La₃Mg₃Ru₂ (C2/m) was studied in r2SCAN (remark: metallic, and in good metals electrons carry most of the heat), where its bulk-to-shear modulus ratio equals 2.17, its vl equals 3.61 km s⁻¹, its transverse sound velocity equals 1.93 km s⁻¹, its mean sound speed equals 2.16 km s⁻¹, its θD equals 217 K and its amorphous limit of the lattice thermal conductivity equals 0.48 W m⁻¹ K⁻¹.
Sr3GaSb3 (P21/c) was studied in r2SCAN+rVV10, where its bulk-to-shear modulus ratio equals 1.64, its vl equals 3.80 km s⁻¹, its transverse sound velocity equals 2.20 km s⁻¹, its mean sound speed equals 2.45 km s⁻¹, its θD equals 226 K and its amorphous limit of the lattice thermal conductivity equals 0.44 W m⁻¹ K⁻¹. Experimentally, it has a longitudinal speed of sound of 3.75 km/s (polycrystal, 98% dense, 300 K, ultrasonic) and a transverse speed of sound of 2.13 km/s (polycrystal, 98% dense, 300 K, ultrasonic).
CN₂O₃Ti₆ (C2/m) was studied in r2SCAN (remark: metallic, and in good metals electrons carry most of the heat), where its bulk-to-shear modulus ratio equals 1.75, its vl equals 9.07 km s⁻¹, its transverse sound velocity equals 5.17 km s⁻¹, its mean sound speed equals 5.74 km s⁻¹, its θD equals 800 K and its amorphous limit of the lattice thermal conductivity equals 2.4 W m⁻¹ K⁻¹.
Within r2SCAN, Sc2HfIr3 (P4/mmm) (remark: metallic, and in good metals electrons carry most of the heat) is found to have a bulk-to-shear modulus ratio of 2.23, a vl of 4.58 km s⁻¹, a transverse sound velocity of 2.43 km s⁻¹, a mean sound speed of 2.71 km s⁻¹, a θD of 315 K and an amorphous limit of the lattice thermal conductivity of 0.80 W m⁻¹ K⁻¹.
Ni3S2 (Cmcm) was studied in r2SCAN (remark: metallic, and in good metals electrons carry most of the heat), where its bulk-to-shear modulus ratio equals 2.53, its vl equals 5.67 km s⁻¹, its transverse sound velocity equals 2.88 km s⁻¹, its mean sound speed equals 3.23 km s⁻¹, its θD equals 418 K and its amorphous limit of the lattice thermal conductivity equals 1.2 W m⁻¹ K⁻¹.
AsAuO₄ (I4̄) was studied in r2SCAN, where its bulk-to-shear modulus ratio equals 1.57, its vl equals 3.95 km s⁻¹, its transverse sound velocity equals 2.32 km s⁻¹, its mean sound speed equals 2.57 km s⁻¹, its θD equals 321 K and its amorphous limit of the lattice thermal conductivity equals 0.84 W m⁻¹ K⁻¹.
Within r2SCAN+U, Mn₂O₉ScSr₃ (P3̄m1) (remark: metallic, and in good metals electrons carry most of the heat) is found to have a bulk-to-shear modulus ratio of 1.60, a vl of 7.64 km s⁻¹, a transverse sound velocity of 4.46 km s⁻¹, a mean sound speed of 4.95 km s⁻¹, a θD of 647 K and an amorphous limit of the lattice thermal conductivity of 1.8 W m⁻¹ K⁻¹.
Within r2SCAN+rVV10, BiMgPSr₂ (Cmc2₁) is found to have a bulk-to-shear modulus ratio of 1.53, a vl of 3.91 km s⁻¹, a transverse sound velocity of 2.31 km s⁻¹, a mean sound speed of 2.56 km s⁻¹, a θD of 244 K and an amorphous limit of the lattice thermal conductivity of 0.49 W m⁻¹ K⁻¹.
Se₃SnSr₂ (Immm) was studied in r2SCAN+rVV10, where its bulk-to-shear modulus ratio equals 1.75, its vl equals 4.17 km s⁻¹, its transverse sound velocity equals 2.38 km s⁻¹, its mean sound speed equals 2.64 km s⁻¹, its θD equals 255 K and its amorphous limit of the lattice thermal conductivity equals 0.52 W m⁻¹ K⁻¹.
Ba3CaS4 (Cmmm) was studied in r2SCAN+rVV10, where its bulk-to-shear modulus ratio equals 1.72, its vl equals 4.69 km s⁻¹, its transverse sound velocity equals 2.68 km s⁻¹, its mean sound speed equals 2.98 km s⁻¹, its θD equals 285 K and its amorphous limit of the lattice thermal conductivity equals 0.58 W m⁻¹ K⁻¹.
Ag5Zn2Ga2 (P-1) was studied in r2SCAN (remark: metallic, and in good metals electrons carry most of the heat), where its bulk-to-shear modulus ratio equals 7.64, its vl equals 3.36 km s⁻¹, its transverse sound velocity equals 1.12 km s⁻¹, its mean sound speed equals 1.27 km s⁻¹, its θD equals 149 K and its amorphous limit of the lattice thermal conductivity equals 0.48 W m⁻¹ K⁻¹.
Within r2SCAN, Al₄BaPd (Pmma) (remark: metallic, and in good metals electrons carry most of the heat) is found to have a bulk-to-shear modulus ratio of 1.50, a vl of 4.88 km s⁻¹, a transverse sound velocity of 2.90 km s⁻¹, a mean sound speed of 3.21 km s⁻¹, a θD of 341 K and an amorphous limit of the lattice thermal conductivity of 0.76 W m⁻¹ K⁻¹.